- Cs2SeI4 [I4/mmm, tetragonal]: DFT (LDA) density 4.56 g/cc, density of states at the Fermi energy 0.12 per eV per atom
- LiSbS2 [P41212]: r2SCAN+rVV10 ΔE_f -0.8 eV atom⁻¹
- Li2CuTaO4 [P2/c]: DFT (r2SCAN) density 6.35 g/cc, decomposition energy ΔE_d (compound minus competing phases) 25 meV/atom, crystal binding energy relative to isolated atoms 5.62 eV atom⁻¹
- chromium diphosphide (CrP2) [Pnnm, orthorhombic]: DFT (r2SCAN) density 4.17 g/cc, decomposition energy ΔE_d (compound minus competing phases) 11 meV/atom, crystal binding energy relative to isolated atoms 3.84 eV atom⁻¹
- potassium metavanadate (KVO3) [Pbcm, orthorhombic]: r2SCAN+rVV10 average volume per atom 15 Å³ per atom; vs experimental value: volume 15.87 Å³/atom (diffraction)
- BaHPO3 [R3m, rhombohedral]: r2SCAN+rVV10 average volume per atom 14 Å³ per atom
- MgTiRh2 [Fm-3m]: DFT (r2SCAN) average volume per atom 14 Å³ per atom
- La2LuSn [P4/mmm]: phonons alone in r2SCAN, at 300 K electron λ_mfp(300 K) 2.3 nm
- V2Zr3Si3C [P63/mcm, hexagonal]: DFT (r2SCAN) density 5.80 g/cc, decomposition energy ΔE_d (compound minus competing phases) 25 meV/atom, crystal binding energy relative to isolated atoms 6.20 eV atom⁻¹, density of states at the Fermi energy 0.31 per eV per atom
- Ta5N6 [P63/mcm, hexagonal]: r2SCAN, intrinsic part, bands filled at 300 K spin Hall conductivity σ_SH from the r2SCAN meta-GGA -187 ħ/e S/cm, r2SCAN spin Hall conductivity with spin polarization parallel to the spin current 84 ħ/e S/cm
- Ni3ZnNaO5 [P-1, triclinic]: a learned potential, on a structure that the potential relaxed and DFT didn't volume of the MLFF-optimized structure without DFT optimization 9.53 Å³ per atom, MLFF formation energy E_form of the MLFF-optimised structure without DFT re-optimisation -1.362 eV atom⁻¹, ΔE_MLIP vs. competing phases (MLIP-relaxed, not DFT-relaxed) 53 meV/atom
- PtGa4Ge3Te6 [P-3m1]: r2SCAN+rVV10 density 6.19 g/cc, decomposition energy ΔE_d (compound minus competing phases) 46 meV/atom, crystal binding energy relative to isolated atoms 3.57 eV atom⁻¹
- SrAcTl2 [Fm-3m]: DFT-PBEsol logarithmically averaged phonon energy ħω_log 5.8 meV, clean-limit London penetration depth 52 nm, clean-limit coherence length 208 nm, relative spread of the superconducting gap Δ_k across the Fermi surface 8 %, λ × mean-squared phonon energy 38 meV²
- SnCa3H2 [Cmcm, orthorhombic]: r2SCAN with independent particles and r2SCAN's gap, where absorption reaches 1 per μm E(α = 1 μm⁻¹) 1.07 eV
- thorium(IV) nitride (Th3N4) [R-3m, rhombohedral]: DFT (r2SCAN) net magnetic moment μ 0.0 μ_B/atom
- CoNbP2 [P63/mmc, hexagonal]: isotropic Eliashberg theory in PBEsol superconducting T_c within the isotropic approximation to Eliashberg theory 0.0 K